DFT results

monoclinic Ir1 Pt2 Se5 Te1 (space group Pm) | r2SCAN | volume: 23.2 Å³ per atom
hexagonal scandium monoselenide (space group P63/mmc) | r2SCAN | resistivity at 300 K: 34.3 μΩ cm
orthorhombic lithium metatitanate (space group Cmc21) | r2SCAN+U | shear modulus: 35 GPa | Young's modulus: 90 GPa
triclinic Cu3 Ga1 In8 Se14 (space group P1) | r2SCAN | shear modulus: 16 GPa | Young's modulus: 42 GPa
tetragonal Hg1 Mg5 Si1 (space group P4/mmm) | r2SCAN, for the best-conducting or the mean polarisation (remark: above a zero of ε1 at 1.23 eV that is too damped to count) | energy of the lowest plasmon for the best-conducting or the mean polarisation: 11.55 eV
KFeO2 (space group Pbca) | r2SCAN+U | energy of formation: -1.80 eV per atom [observed: formation enthalpy -691 kJ/mol, or -1.79 eV/atom (298 K, thermochemical tables)]
(100) monoclinic Cs1 F5 O2 W1 surface (space group C2) | r2SCAN+rVV10 | surface energy: 0.16 J/m²
rhombohedral Bi2 I1 La1 Te4 (space group R3m) | optB86b-vdW | energy of formation: -0.65 eV per atom
rhombohedral Al1 H6 Li1 Ru1 (space group R3) | HSE06 | computed band gap: 3.81 eV
rhombohedral Al1 Cr1 O3 (space group R3c), temperature: 600 | r2SCAN+U (remark: without scattering by spins) | lattice thermal conductivity in its best direction at 600 K by the Boltzmann equation in r2SCAN+U: 14.54 W/(m K) | mean lattice thermal conductivity with one isotope of each element at 600 K by the Boltzmann equation in r2SCAN+U: 13.71 W/(m K) | lattice thermal conductivity along a at 600 K by the Boltzmann equation in r2SCAN+U: 13.23 W/(m K) | lattice thermal conductivity along b at 600 K by the Boltzmann equation in r2SCAN+U: 13.23 W/(m K) | lattice thermal conductivity along c at 600 K by the Boltzmann equation in r2SCAN+U: 14.54 W/(m K)
orthorhombic O13 Ru3 Sr7 (space group Pbam) | r2SCAN | density: 5.76 g/cm³ | energy above competing phases: 6 meV/atom | cohesive energy: 5.38 eV/atom | states at Fermi level: 0.18 per eV per atom
monoclinic Ni1 S5 Zn4 (space group C2) | r2SCAN | largest atomic moment: 1.43 μB | magnetisation: 0.00 T
hexagonal Al6 Co2 Ga3 Sr1 (space group P6/mmm) | r2SCAN | resistivity at 300 K: 13.8 μΩ cm
In3GaS4 (space group Pm), start: r²SCAN | GW (G0W0 from r2SCAN) | computed band gap: 2.30 eV
orthorhombic Be1 Sb2 Si1 (space group Pna21) | a thermal average over PBEsol's bands (fitted to HSE06's, with spin-orbit coupling) | holes' conductivity mass on HSE06's bands: 0.268 mₑ
tetragonal Cd1 Li5 Nb1 Rh4 Sc4 Sn5 (space group I-4) | r2SCANh | static permittivity: 28.7
monoclinic Cu1 Mo1 O6 Ti1 (space group C2) | r2SCAN | energy of formation: -2.13 eV per atom
W2Tc5Ge2 (space group I4mm) | r2SCAN | energy of formation: -0.03 eV per atom
monoclinic Hg1 S4 Sb2 (space group C2/m) | r2SCAN+D4 | energy of formation: -0.29 eV per atom
trigonal Ge2 Hf1 N4 (space group P-3m1), temperature: 300 | r2SCAN+rVV10 | lattice thermal conductivity in its best direction at 300 K by the Boltzmann equation in r2SCAN: 66.87 W/(m K) | mean lattice thermal conductivity with one isotope of each element at 300 K by the Boltzmann equation in r2SCAN: 51.63 W/(m K) | share of the heat-carrying phonons' scattering that is by four-phonon collisions at 300 K by the Boltzmann equation in r2SCAN: 2.0 % | free path beyond which half of the heat is carried at 300 K by the Boltzmann equation in r2SCAN: 111.6 nm | lattice thermal conductivity along a at 300 K by the Boltzmann equation in r2SCAN: 66.87 W/(m K) | lattice thermal conductivity along b at 300 K by the Boltzmann equation in r2SCAN: 66.87 W/(m K)
trigonal Co1 Fe3 Ni2 (space group P-3m1) | r2SCAN | density: 8.33 g/cm³ | energy above competing phases: 110 meV/atom | cohesive energy: 4.70 eV/atom | states at Fermi level: 1.17 per eV per atom
(331) cubic Co2 In1 Sc1 surface (space group Fm-3m) | r2SCAN | surface energy: 1.77 J/m²
cubic Al1 Cr2 Te4 (space group Fd-3m) | r2SCAN | net moment: 0.99 μB per atom
tetragonal Ir2 Mg1 Sb2 Sc2 (space group P-4m2) | Meep, on r2SCAN with the gap of HSE06 | wire-grid extinction ratio at 365 nm: 43.1 dB | wire-grid transmittance at 365 nm: 61 %